Computed values

PBE+U run on Cr3F6LiO2 in P2_1/c, no. 14 finished: atomic volume = 11.0 Å3/atom
DFT-r2SCAN run on Hf2Pd in I4/mmm, no. 139 finished: calculated density = 13.31 g cm⁻³, mean distance to the closest neighbouring atom = 2.874 Å, cell length a = 3.275 Å, c = 10.78 Å, mean distance d_avg of the 12 nearest atoms from the Pd site = 3.008 Å; vs measured: a = 3.251, c = 11.061 Å (X-ray powder diffraction)